Calculated properties

| compound | symmetry | case | functional | mean atomic volume [Å3/atom] | experimental value |
|---|---|---|---|---|---|
| rhombohedral LuRbSe2 | R-3m | uniaxially strained by -3% along [0001] | PBEsol | 28.4 | unstrained LuRbSe2 (R-3m): volume 29.06 Å³/atom (153 K, diffraction) |
| monoclinic AlScGa4N6 | Cm | uniaxially strained by -1.2% along [001] | PBE | 12.0 | - |
| TiN (titanium(III) nitride) | - | uniaxially strained by +0.5% along [111] | PBEsol | 9.4 | unstrained TiN (Fm-3m): volume 9.49 Å³/atom (diffraction) |
| W2Se3S | Cm | +2.4% biaxial strain in the (001) plane | GFN1-xTB (tight binding) | 19.0 | - |
| tetragonal Pd4Se | P-42_1c | - | r²SCAN | 15.9 | - |
| tetragonal CuBa2HgO4 | P4/mmm | (001) biaxial strain, ε = +3% | PBEsol | 18.5 | - |
| rock-salt NbC | Fm-3m | - | PBEsol | 11.0 | volume 11.16 Å³/atom (diffraction) |
| RbNaO | P4/nmm | at 6 GPa | PBEsol | 18.1 | - |
| trigonal Pb3Sn3C4Ge2 | P3m1 | - | r2SCAN+rVV10 | 21.4 | - |
| rhombohedral ordered SnTe1.5S0.5 | R-3m | - | MACE-MPA-0 (machine-learned potential) | 31.5 | - |
| monoclinic GaCoNa2O4 | C2/m | - | PET-OMat-S+D3(BJ) (machine-learned potential) | 9.9 | - |
| trigonal Ta5TiC6 | P-3m1 | - | PBE | 11.0 | - |
| rhombohedral ordered In0.2Ga0.8P0.8Sb0.2 | R3m | uniaxially strained by -1% along [0001] | r²SCAN | 22.8 | - |
| LiLaTi2O6 | P4/mmm | - | PBEsol | 11.5 | - |
| M-type lutetium orthotantalate | - | - | PET-MAD-S 1.6 (machine-learned potential) | 11.8 | LuTaO4 (P2/c): volume 11.92 Å³/atom (diffraction) |
| quartz-type aluminum orthoarsenate | - | - | PBE | 14.6 | volume 13.66 Å³/atom (diffraction) |
| monoclinic PdPtSi2 | P2_1/m | (001) biaxial strain, ε = -1% | MACE-MPA-0 (machine-learned potential) | 14.8 | - |
| tetragonal ordered Sn0.5Ge0.5 | I-4m2 | - | PBEsol | 22.6 | - |
| orthorhombic Mn3Zr2Si | Ama2 | - | PBE | 14.6 | - |
| monoclinic ordered Si0.5Ge0.375Sn0.125 | Pm | - | GFN1-xTB (tight binding) | 23.7 | - |
| quadruple perovskite CaCu3Mn4O12 | Im-3 | - | PET-OMat-S (machine-learned potential) | 10.1 | volume 9.49 Å³/atom (diffraction) |
| monoclinic W3Nb2Ta | C2/m | - | PET-OMat-S (machine-learned potential) | 17.1 | - |
| Al3PAsSb | P3m1 | - | PBEsol | 24.1 | - |
| cubic barium zirconium oxide | - | - | MACE-MPA-0 (machine-learned potential) | 15.4 | volume 14.73 Å³/atom (diffraction) |